Simulation summary

Calculations on a neutral oxygen vacancy (VO) (4-fold site) in trigonal LaO3Y [P3m1] (supercell size: 30 atoms) with HSE yield a theoretical maximum gap around the Fermi energy of 3.715 eV and a theoretical energy separation between the highest filled and lowest empty states of 1.410 eV.

With LDA, we obtain for the (10-10) face of D019 Ni3Sn (thickness t = 9.1 Å) a surface energy of 1.7 J/m².

Calculations on the (111) face of cubic Cu2O [Pn-3m] (thickness t = 7.3 Å) with GGA-PBEsol yield a mean NN distance of 1.830 Å, a slab thickness between the outermost nuclei of 6.190 Å and a shortest interatomic distance of 1.813 Å.

Measurements on MoP2 (Cmc21) find a = 3.13, b = 11.12 Å (single crystal, single-crystal X-ray diffraction, on the paper's own axes). With r²SCAN, we obtain for MoP2 [Cmc21] an a-axis lattice constant of 3.164 Å, a lattice parameter b of 11.19 Å, a c lattice constant of 4.999 Å, a mass per unit volume of 5.925 g/cm³, a mean NN distance of 2.263 Å and a shortest interatomic distance of 2.154 Å.